## Al4Pt2GaSi [P-6m2]
r2SCAN+rVV10+SOC results
mean density of states in a window of roughly ±0.2 eV centred on E_F: 0.252 states/eV per atom

## AlB2 [P6/mmm], +1% uniaxial strain along [0001]
DFT (LDA) results
mean density of states in a window of roughly ±0.2 eV centred on E_F: 0.124 states/eV per atom
strain energy: 1.285 meV per atom
uniaxial stress (tension positive): 4.720 GPa

## FeSbS [Pmn21]
DFT (PBEsol) results
mean density of states in a window of roughly ±0.2 eV centred on E_F: 0.653 states/eV per atom
near-E_F spin polarization: -56.41 %
maximum local spin moment: 0.585 μB

## dhcp Pd [P63/mmc], uniaxially strained by +1.6% along [11-20]
rMS-RPBEl results
mean density of states in a window of roughly ±0.2 eV centred on E_F: 2.044 states/eV per atom
⟨v_F⟩: 2.508 10⁵ m/s
strain energy: 0.825 meV per atom
uniaxial stress (tension positive): 0.936 GPa

## Mg2Zn3Al [R-3m]
AM05 results
mean density of states in a window of roughly ±0.2 eV centred on E_F: 0.320 states/eV per atom

## Cu2GeTe3 [Imm2], uniaxially strained by -0.75% along [001]
r2SCAN-L results
mean density of states in a window of roughly ±0.2 eV centred on E_F: 0.174 states/eV per atom

## MgY2Cu [P4/mmm], cell parameters taken from MgY2Ag
hybrid DFT (HSE06) results
mean density of states in a window of roughly ±0.2 eV centred on E_F: 0.744 states/eV per atom
⟨v_F⟩: 4.032 10⁵ m/s

## ZrSe3 [P21/m], -3% biaxial strain parallel to (001)
vdW-DF-cx results
mean density of states in a window of roughly ±0.2 eV centred on E_F: 0.120 states/eV per atom

## W [Im-3m]
r2SCAN+rVV10 results
mean density of states in a window of roughly ±0.2 eV centred on E_F: 0.398 states/eV per atom
⟨v_F⟩: 8.735 10⁵ m/s
ħω_p (directional average): 7.704 eV
⟨ρλ⟩ (orientational average): 8.580 10⁻¹⁶ Ω m²
measured: plasma energy = 6.4 eV; W (Im-3m): product of resistivity and mean free path = 10.1 10⁻¹⁶ Ω m² (film, by Fuchs' model, Fuchs-Sondheimer fit of resistivity against thickness)

## LaHg3Al [I4mm], +1% biaxial strain parallel to (001)
DFT (r2SCAN) results
mean density of states in a window of roughly ±0.2 eV centred on E_F: 0.403 states/eV per atom
strain energy: 1.408 meV per atom
average in-plane normal stress (+ tensile, − compressive): 0.885 GPa

## Hf2Mn3Fe [R-3m], uniaxially strained by +2% along [0001]
PBEsol+SOC results
mean density of states in a window of roughly ±0.2 eV centred on E_F: 0.975 states/eV per atom
maximum local spin moment: 1.464 μB
magnitude of the largest atomic orbital magnetic moment: 0.059 μB

## δ′-NbN [P63/mmc], -1.5% uniaxial strain along [1-100]
WC+SOC results
mean density of states in a window of roughly ±0.2 eV centred on E_F: 0.204 states/eV per atom
⟨v_F⟩: 4.402 10⁵ m/s

## L12 Mn3Ge
hybrid DFT (HSE06) results
mean density of states in a window of roughly ±0.2 eV centred on E_F: 0.578 states/eV per atom
near-E_F spin polarization: -54.18 %
maximum local spin moment: 4.330 μB
measured: ordered moment = 0.87 μB (powder, for Mn, saturation magnetisation per Mn)

## LuZnSn2 [P4/nmm]
r2SCAN-L results
mean density of states in a window of roughly ±0.2 eV centred on E_F: 0.400 states/eV per atom

## Ta2CrFe [P4/mmm]
DFT (PBEsol) results
mean density of states in a window of roughly ±0.2 eV centred on E_F: 0.691 states/eV per atom
⟨v_F⟩: 2.576 10⁵ m/s
near-E_F spin polarization: 18.30 %
Voigt–Reuss–Hill shear modulus: 86.76 GPa
VRH Young's modulus: 232.7 GPa
elastic stiffness coefficient c11: 410.6 GPa

## Zr2Cd [P63/mmc]
hybrid DFT (HSE06) results
mean density of states in a window of roughly ±0.2 eV centred on E_F: 1.123 states/eV per atom